Simulation summary

Mg4Cd2P2I5Cl (I4/mmm) by DFT-PBE → formation energy -0.65 eV atom⁻¹
Bi2Sb2Se3Te3 (Pm) by PET-MAD-S 1.6+D3(BJ) (machine-learned potential) → formation energy -0.29 eV atom⁻¹
LaRu$_2$As$_2$ (I4/mmm, tetragonal) by DFT-PBEsol → formation energy -0.78 eV atom⁻¹
HfZr$_2$TiSe$_8$ (P2/m, monoclinic), 2D slab, 1-layer slab by rev-vdW-DF2 → formation energy -1.21 eV atom⁻¹
InGa4P2As3 (R3m) by SevenNet-0+D3(BJ) (machine-learned potential) → formation energy -0.29 eV atom⁻¹
CoNiSi$_2$ (P2$_1$, monoclinic) by vdW-DF2 (remark: doubtful: it includes the strain energy of another functional's geometry) → formation energy -0.08 eV atom⁻¹
YAuGe (P6$_3$mc, hexagonal) by PET-OMAD-S (machine-learned potential) → formation energy -0.91 eV atom⁻¹
AgInTe2 (R3m) by DFT-PBE → formation energy -0.23 eV atom⁻¹; vs experimental value: AgInTe2 (I-42d): formation enthalpy = -0.298 eV per atom (at 298 K, by electromotive force measurements)
ScNbS$_2$Se$_2$ (C2/m, monoclinic), 2D slab, 1-layer slab by PET-OMat-S (machine-learned potential) (remark: doubtful: it includes the strain energy of another functional's geometry) → formation energy -1.16 eV atom⁻¹
InSbSe$_3$ (R3m, rhombohedral) by rVV10 → formation energy -0.37 eV atom⁻¹
Ag$_2$CO$_3$ (P2$_1$/m, monoclinic) by DFT-r2SCAN → formation energy -0.87 eV atom⁻¹; vs experimental value: formation enthalpy = -501.66 kJ/mol, or -0.86656 eV/atom (298.15 K)
ordered Sn$_{0.5}$Si$_{0.5}$O$_2$ (Cmmm, orthorhombic) by DFT-PBE (remark: doubtful: it includes the strain energy of another functional's geometry) → formation energy -1.95 eV atom⁻¹
Hf$_2$CoNi$_3$Si$_4$ (C222, orthorhombic) by DFT (LDA) (remark: doubtful: it includes the strain energy of another functional's geometry) → formation energy -0.83 eV atom⁻¹
orthorhombic WK2Br3Cl3 (Fmm2) by SevenNet-l3i5 (machine-learned potential) → formation energy -1.27 eV atom⁻¹
KLaTi$_2$O$_6$ (I$\bar{4}$2m, tetragonal) by MACE-MPA-0 (machine-learned potential) → formation energy -3.16 eV atom⁻¹
ordered In$_{1.5}$Ga$_{0.5}$O$_3$ (R32, rhombohedral) by DFT-PBE (remark: doubtful: it includes the strain energy of another functional's geometry) → formation energy -1.58 eV atom⁻¹
Ba$_3$SrAl$_2$Nb$_2$O$_{12}$ (I4mm, tetragonal) by SevenNet-l3i5 (machine-learned potential) → formation energy -2.84 eV atom⁻¹
In$_2$Ga$_3$As$_4$Sb (Cm, monoclinic) by PET-OMat-S (machine-learned potential) → formation energy -0.24 eV atom⁻¹
W$_2$MoTe$_3$SSe$_2$, 2D slab by DFT-r2SCAN → formation energy -0.41 eV atom⁻¹
Ta$_3$VO$_{10}$ (Pm, monoclinic) by DFT-PBEsol (remark: doubtful: it includes the strain energy of another functional's geometry) → formation energy -2.68 eV atom⁻¹
ordered Bi$_2$S$_{1.5}$Te$_{1.5}$ (Cm, monoclinic) by DFT (LDA) → formation energy -0.27 eV atom⁻¹
TaNBr (P3m1, trigonal) by DFT-PBE (remark: doubtful: it includes the strain energy of another functional's geometry) → formation energy -0.39 eV atom⁻¹
TiPdSi$_2$ (Pmn2$_1$, orthorhombic) by DFT-PBEsol → formation energy -0.60 eV atom⁻¹
LaYGeI$_2$ (R3m, rhombohedral) by PBE+D3(BJ) → formation energy -1.45 eV atom⁻¹
LaNiSi (I4$_1$md, tetragonal) by DFT-r2SCAN → formation energy -0.74 eV atom⁻¹
In$_2$GaAl$_3$P$_6$ (Cm, monoclinic) by DFT-PBE → formation energy -0.45 eV atom⁻¹
PbCdSnTe3 (P3m1) by AM05 (remark: doubtful: it includes the strain energy of another functional's geometry) → formation energy -0.31 eV atom⁻¹
GeCSi$_6$ (Pm, monoclinic) by PET-OMAD-S (machine-learned potential) → formation energy 0.15 eV atom⁻¹
tetragonal zircon BiVO4 (I41/amd) by DFT-PBEsol → formation energy -2.05 eV atom⁻¹
AlB2-type VB$_2$ by MACE-MPA-0 (machine-learned potential) → formation energy -0.74 eV atom⁻¹; vs experimental value: formation enthalpy = -203.9 kJ/mol (hexagonal)
hexagonal CoNiP (P-62m) by LAK (remark: doubtful: it includes the strain energy of another functional's geometry) → formation energy -0.28 eV atom⁻¹
beta-Ge$_3$N$_4$ (P6$_3$/m, hexagonal) by DFT-PBEsol (remark: doubtful: it includes the strain energy of another functional's geometry) → formation energy -0.13 eV atom⁻¹; vs experimental value: Ge3N4 (phase not stated): formation enthalpy = -15.1 kcal/mol (298 K)